First-principles data

ErAgCs₂Cl₆ (Fm3̄m) / DFT-HSE06 (remark: 4f levels left out) / calculated band gap: 5.32 eV
TiFe₂Ca₃O₈ (P2₁) / DFT-HSE06 / calculated band gap: 3.53 eV
TiMnC (P-62m) / DFT-r2SCAN / calculated band gap: 0.00 eV
UPoO (P4/nmm) / DFT-HSE06 / calculated band gap: 0.12 eV
TaBi₃O₇ (P1̄) / GW (G0W0@r2SCAN) / calculated band gap: 3.91 eV
CuH₂C₁₀O₄F₁₂ (P1̄) / DFT-HSE06 / calculated band gap: 3.78 eV
TiZnN₂ (I4̄2d) / DFT-HSE06 / calculated band gap: 2.74 eV
β-brass (CuZn) (Pm-3m) / DFT-r2SCAN / calculated band gap: 0.00 eV; vs expt.: band gap 0 eV (metallic, no gap)
Rb5SbO4Br2 (Amm2) / DFT-HSE06 / calculated band gap: 3.86 eV
Ca7Si3N2 (P2/m) / DFT-HSE06 / calculated band gap: 0.00 eV
YAuGe (P63mc) / DFT-HSE06 / calculated band gap: 0.00 eV; vs expt.: band gap 0 eV (a metal, no gap)
Er₂Ba₃O₅F₂ (I4/mmm) / DFT-HSE06 (remark: 4f levels left out) / calculated band gap: 5.21 eV